Calculated properties

At the r2SCAN shifted to the HSE06 gap level, Li3Sc3TiS8 [R-3m] shows a refractive index in the long-wavelength limit of 2.63, an ion-clamped dielectric constant of 6.90, a refractive index at 589 nm of 3.08, a birefringence Δn at long wavelengths of 0.268, a birefringence Δn at 589 nm of 0.528 and a photon energy at which the direct absorption coefficient reaches 1 μm⁻¹ of 1.94 eV.

According to r²SCAN, ZrFe4Cu [F-43m] has a Bader volume averaged over Zr sites of 13.6 Å³, a Bader volume averaged over Fe sites of 13.4 Å³ and a Bader volume averaged over Cu sites of 14.5 Å³.

At the r²SCAN level, Sc2FePt [P4/mmm] shows a hyperbolic bandwidth of 0.00 eV and an interband ε2 averaged over 800–2500 nm of 21.

At the r2SCAN+U level, MgMnGa2O6 [R3] shows a mean atomic spin moment of manganese including its induced spin density of 3 Bohr magnetons.

According to r²SCAN, Ti2Bi [Cmcm] has a main component Vzz of the EFG tensor at Bi of -7.80 ×10²¹ V/m², an EFG asymmetry parameter η at the Bi site of 0.49, a Bi quadrupolar coupling constant CQ (absolute value) of 79.6 MHz and a highest ν_NQR(Bi) of 13.0 MHz.

At the r²SCAN level, Sc3PtAl3Sn2 [P-62m] shows a ρλ along the worst axis of 27.4 ×10⁻¹⁶ Ω m².

When C6H18I2N2 (P21/c) is measured, the volume is 10.96 Å³/atom (295 K, diffraction). According to r2SCAN+rVV10, C6H18I2N2 [P21/c] has a volume of 10.5 A^3/atom.

According to r²SCAN, Ti5Sn2C3 [R-3m] has a ρλ along the worst axis of 42.4 ×10⁻¹⁶ Ω m².

At the r²SCAN level, Mg4Ag5In [P4/mmm] shows an Ag 4d contribution to N(EF) in states per eV per Ag atom of 0.029, an In 5s contribution to N(EF) in states per eV per In atom of 0.14 and an In 5p contribution to N(EF) in states per eV per In atom of 0.41.

According to r²SCAN, α-Rh2O3 has a m*_DOS (electrons) of 6.7 mₑ, a NC (300 K) of 4.4e+20 cm^-3, a splitting between the lowest and second-lowest conduction bands of 0.21 eV, a valence-band hole effective mass of 3.1 mₑ, a density of states effective mass of holes of 3.3 mₑ and a hole effective density of states (Nv) at 300 K of 1.5e+20 cm^-3.

According to r2SCAN+U, Mn2Cm3Sb3O14 [R-3m] has a Bader volume averaged over Mn sites of 10.6 Å³, a ⟨V_Bader⟩(Cm) of 16.9 Å³, a Bader volume averaged over Sb sites of 9.0 Å³ and a Bader volume averaged over O sites of 13.3 Å³.

At the r2SCAN+rVV10 level, Rb2BeAsH [P21/m] shows a Bader volume averaged over Rb sites of 29.9 Å³, a Bader volume averaged over Be sites of 3.5 Å³, a Bader volume averaged over As sites of 47.8 Å³ and a Bader volume averaged over H sites of 15.6 Å³.